Simulation summary

When Si<sub>2</sub>Ta (I4/mmm) is calculated with DFT-PBEsol, the density of states within about 0.2 eV of the Fermi energy is 0.278 states/eV per atom, the average v<sub>F</sub> is 7.470 10⁵ m/s, the VRH shear modulus G is 148.6 GPa, the Young's modulus E in the Hill approximation is 354.3 GPa, the stiffness matrix element C11 is 287.1 GPa and the stiffness matrix element C12 is 150.3 GPa. Experimentally, Si2Ta (P6222) has a Young's modulus of 337 GPa (293 K). Experimentally, Si2Ta (P6422) has a shear modulus of 151 GPa (295 K, resonant ultrasound spectroscopy). When CoCu<sub>2</sub>Ni<sub>2</sub> (R3m) is calculated with DFT-r2SCAN, the magnetic moment per atom is 0.59 μ_B/atom. When Ta6NbC7 (Immm) is calculated with PET-OMat-S (machine-learned potential), the volume is 11.3 Å³/atom. When 4H-CSi (P6<sub>3</sub>mc) (+1.5% biaxial strain in (0001), no Poisson relaxation) is calculated with DFT-PBE, the low-frequency dielectric constant is 10.7. When unstrained CSi (4H, P63mc) is measured, the static permittivity is 10.2. We ran DFT-PBE on Cu<sub>19</sub>Ni<sub>2</sub>Pd<sub>7</sub> (P4/mmm) and found that its formation energy is -0.08 eV/atom. We ran DFT-PBE on C<sub>2</sub>MoSi (P6<sub>3</sub>mc) and found that its volume is 11.8 Å³/atom. We ran DFT-r2SCAN on Ga<sub>2</sub>PSb (R3m) (lattice fixed to that of Ga<sub>2</sub>AsSb) and found that its density of states within about 0.2 eV of the Fermi energy is 0.022 states/eV per atom. We ran DFT-PBE on B20 CoSi (P2<sub>1</sub>3) (+1% biaxial strain in (001), no Poisson relaxation) and found that its average nearest-neighbor distance ⟨d<sub>NN</sub>⟩ is 2.327 Å, its minimum distance from Co to its nearest neighbors is 2.327 Å and its longest Co bond length in the first coordination shell is 2.746 Å. We ran DFT-PBE on Al<sub>5</sub>Co<sub>4</sub>NbTi<sub>2</sub> (Pm) (biaxial ε<sub>∥</sub> = -0.75%, (100) plane) and found that its density of states within about 0.4 eV of the Fermi energy is 0.781 states/eV per atom. We ran DFT-PBE on HfO<sub>4</sub>Ti (I-4m2) (biaxial ε<sub>∥</sub> = +1.5%, (001) plane) and found that its unit-cell parameter a is 3.969 Å, its c-axis lattice parameter is 9.961 Å, its volumetric mass density is 6.144 g/cm3, its average nearest-neighbor distance ⟨d<sub>NN</sub>⟩ is 2.002 Å, its minimum distance from O to its nearest neighbors is 1.977 Å and its longest O bond length in the first coordination shell is 2.133 Å. In experiments on unstrained HfO4Ti (Pbcn), the density is 7.21 g/cm³. When CuNi<sub>2</sub>Sn (P3m1) is calculated with DFT-PBE, the density of states within about 0.4 eV of the Fermi energy is 0.594 states/eV per atom. When NbO<sub>6</sub>Pb<sub>2</sub>Sc (Pmm2) (applied [010]–[001] shear of +3%) is calculated with DFT-PBE, the average nearest-neighbor distance ⟨d<sub>NN</sub>⟩ is 2.044 Å, the minimum distance from Nb to its nearest neighbors is 1.810 Å and the longest Nb bond length in the first coordination shell is 2.040 Å.